GW (G0W0 from PBE) run on cubic SrSnO₃, -1% uniaxial strain along [111] finished: computed VBM–CBM gap = 2.4 eV [measured: unstrained SrSnO3 (orthorhombic, Pnma): optical gap = 3.88 eV (powder, UV-Vis reflectance)]
GW (G0W0 from PBE) run on B3PAs2 (space group Imm2), +2.4% biaxial strain in the (100) plane finished: computed VBM–CBM gap = 1.6 eV
DFT-PBEsol run on LaTaO4 (space group Pmn21) finished: computed VBM–CBM gap = 4.0 eV
WC run on tantalum niobium nitride TaNb₅N₆ (space group P6̄m2, no. 187) finished: computed VBM–CBM gap = 0.0 eV
AM05 run on B1 TiC finished: computed VBM–CBM gap = 0.0 eV
r2SCAN+D4 run on rock-salt AgCl (space group Fm-3m), +1.5% uniaxial strain along [001] finished: computed VBM–CBM gap = 1.4 eV [measured: unstrained AgCl (rock-salt, Fm-3m): band gap = 3.2 eV (300 K, indirect)]
rev-vdW-DF2 run on ordered Zn₀.₇₅Cd₀.₂₅O (space group Cmm2, no. 35) finished: computed VBM–CBM gap = 0.0 eV [measured: Zn0.75Cd0.25O (alloy, P63mc): band gap = 2.46 eV (film, near-band-edge luminescence)]
optB88-vdW run on ordered In₀.₅Ga₀.₂₅Al₀.₂₅As (space group Pm, no. 6) finished: computed VBM–CBM gap = 0.0 eV
B3PW91 run on Al₃BiAsSb (space group P3m1, no. 156) finished: computed VBM–CBM gap = 0.9 eV
DFT-r2SCAN run on Ge₃Sb₂S₃Te₃ (space group Cm, no. 8), -1.5% biaxial strain in the (100) plane finished: computed VBM–CBM gap = 0.4 eV
DFT-PBEsol run on thallium bismuth iodide TlBiI₄ (space group Cmmm, no. 65) finished: computed VBM–CBM gap = 0.8 eV
DFT-HSE06 run on B₂NP (space group Cm, no. 8), -2.4% uniaxial strain along [001] finished: computed VBM–CBM gap = 0.0 eV
GW (G0W0 from PBE) run on Mg2SSe (space group P3m1), at 4 GPa finished: computed VBM–CBM gap = 4.5 eV
PBE+rVV10L run on AlB2-type YB₂ finished: computed VBM–CBM gap = 0.0 eV [measured: band gap = 0 eV (metallic, no gap)]
DFT-PBEsol run on yttrium scandium phosphide YSc₃P₄ (space group R3̄m, no. 166) finished: computed VBM–CBM gap = 0.0 eV
TPSS run on aluminum indium oxide AlInO₃ (space group R3̄c, no. 167) finished: computed VBM–CBM gap = 2.0 eV